Simulation summary

We ran DFT (r2SCAN) on Ba2Zn2OSe2F2 (I4/mmm) and found that its mh* (harmonic average over directions) is 2.036 m₀. We ran hybrid DFT (HSE06) on NiAu3Al8 (Pm-3m) and found that its lowest optical phonon frequency at Γ (imaginary shown as negative) is 96.01 cm⁻¹. We ran hybrid DFT (HSE06) on L10 NiPt (P4/mmm) and found that its cell volume per atom is 13.6 Å3/atom. When wolframite indium niobate is calculated with AM05, the cell volume per atom is 12.1 Å3/atom. Experimentally, it has a volume of 11.96 Å³/atom (diffraction). When SrCu5 (F-43m) (keeping the SrAu5 lattice) is calculated with PET-OMAD-S (machine-learned potential) (remark: without LO-TO splitting), the highest Γ-point phonon frequency is 120 cm⁻¹. We ran DFT (r2SCAN) on La3ScSe4O4 (C2) and found that its average distance from Sc to its 4 nearest neighbors is 2.159 Å and its average distance from La to its 4 nearest neighbors is 2.437 Å. We ran rMS-RPBEl on ordered Mg0.5Zn0.5Te (P-4m2) (periodic 3/3 multilayer) and found that its cell volume per atom is 31.8 Å3/atom. We ran DFT (LDA) on La2Ir2Ni (Immm) (+4.5% biaxial (001) strain at constant perpendicular cell length) and found that its density of states within about 0.2 eV of the Fermi energy is 0.570 states/eV per atom. We ran DFT (r2SCAN) on ordered CaCuSb0.25As0.75 (I4mm) (P = 5 GPa) (remark: without LO-TO splitting) and found that its highest Γ-point phonon frequency is 252 cm⁻¹. When Ba3AlO4F (I4/mcm) is calculated with DFT (r2SCAN), the low-frequency dielectric constant is 21.5. When Pb2GeSiS8 (C2/m) is calculated with MACE-MPA-0 (machine-learned potential), the cell volume per atom is 23.2 Å3/atom. We ran SevenNet-0 (machine-learned potential) on BaZrAs2O8 (P-3) and found that its Voigt–Reuss–Hill shear modulus is 22.97 GPa, its Hill-averaged Young's modulus is 55.64 GPa, its C11 is 56.43 GPa, its C12 is 7.54 GPa, its C13 is 25.79 GPa and its C33 is 65.87 GPa. When gamma-lithium metaborate is calculated with WC, the calculated band gap Eg is 7.20 eV. In the lab, LiBO2 (P21/c) shows an optical gap of 7.56 eV (vacuum-UV transmission cutoff). We ran optB88-vdW on RbLi5H4At2 (C222) and found that its calculated direct band gap is 3.549 eV. When CaCdSn2P4 (I-4) is calculated with DFT (r2SCAN), the lowest optical phonon frequency at Γ (imaginary shown as negative) is 63.30 cm⁻¹. We ran DFT-PBEsol on Cu3InRh2O6 (C2/m) and found that its cell volume per atom is 12.2 Å3/atom. We ran PBEsol+DMFT on TiSi3C4 (P3m1) (P = 2.5 GPa) and found that its calculated band gap Eg is 1.03 eV. We ran GFN1-xTB (tight binding) on Ge3Si11 (R3m) (+1.6% axial strain in the [1-100] direction) and found that its energy relative to the unstrained structure is 2.058 meV atom⁻¹ and its axial stress under uniaxial loading (tensile positive) is 1.842 GPa. We ran rev-vdW-DF2 on NbMo3 (Fm-3m) and found that its cell volume per atom is 16.1 Å3/atom. When Y2ScCu3O6 (C2/m) is calculated with DFT-PBEsol (remark: doubtful: it relaxed to a cell whose proportions differ from the given one's by over 8%), the bulk modulus K is 134 GPa. When LiSr2AgO4 (P4/mmm) is calculated with hybrid DFT (HSE06) (remark: without LO-TO splitting), the highest Γ-point phonon frequency is 602 cm⁻¹. When AlSiCN (P3m1) (+1.5% biaxial strain in the (11-20) plane) is calculated with PBEsol+D3(BJ), the energy relative to the unstrained structure is 6.828 meV atom⁻¹ and the average in-plane stress (σxx + σyy)/2 (tensile > 0) is 6.932 GPa. When Ti2InC MAX phase is calculated with DFT-PBEsol (remark: without LO-TO splitting), the highest Γ-point phonon frequency is 650 cm⁻¹. When BeTi (Pm-3m) is calculated with DFT-PBEsol, the a-axis lattice constant is 2.905 Å, the ρ is 3.854 g/cm^3, the nearest-neighbor distance averaged over all atoms is 2.516 Å and the average distance from Be to its 8 nearest neighbors is 2.516 Å. In the lab, it shows a = 2.94 Å (B2, CsCl type, metastable phase, approximate stoichiometry).